orthorhombic GaAlNAs (Pmm2), on the lattice of GaAlNP; revPBE; Fermi-level density of states: 0.142 states/eV per atom
monoclinic ordered Hf0.6Zr0.4N (C2/m); LAK; Fermi-level density of states: 0.305 states/eV per atom
alpha-Ti3Au; PBEsol; Fermi-level density of states: 1.716 states/eV per atom; Hill shear modulus: 27.24 GPa; Young's modulus E in the Hill approximation: 77.00 GPa; elastic modulus C11: 180.8 GPa; elastic modulus C12: 131.2 GPa; elastic modulus C44: 29.04 GPa
rhombohedral CdIn (R-3m); rev-vdW-DF2; Fermi-level density of states: 0.419 states/eV per atom; average v_F: 15.56 10⁵ m/s; ΔE relative to Cmmm: -2.68 meV per atom
hcp nickel, started as hcp; LDA; Fermi-level density of states: 2.122 states/eV per atom; average v_F: 2.102 10⁵ m/s; spin polarisation near the Fermi level: -83.70 %; largest on-site spin moment: 0.621 μ_B [measured: Ni (Fm-3m): ordered moment = 0.62 μB (for Ni, neutron scattering)]
TlInNP (R3m); PBE+D3(BJ); Fermi-level density of states: 0.193 states/eV per atom
NbZrCN (P4/mmm); LDA; Fermi-level density of states: 0.347 states/eV per atom; average v_F: 7.975 10⁵ m/s
orthorhombic Cu3CoNi2P3 (Amm2), -1.5% biaxial strain in the (010) plane, other dimensions held; PBE+rVV10L; Fermi-level density of states: 0.508 states/eV per atom
trigonal PbSiGe2 (P3m1), -0.75% biaxial strain in the (0001) plane; LDA; Fermi-level density of states: 0.237 states/eV per atom
trigonal TaV2MoCN3 (P3m1); PBEsol; Fermi-level density of states: 0.274 states/eV per atom
orthorhombic Nb3CrN4 (Imm2), -0.5% biaxial strain in the (010) plane; PBEsol; Fermi-level density of states: 0.369 states/eV per atom; strain energy: 1.144 meV per atom; average in-plane stress (tensile positive): -3.683 GPa
orthorhombic PtRu2GaAl2 (Cmmm), at 2.5 GPa; PBE+SOC; Fermi-level density of states: 0.217 states/eV per atom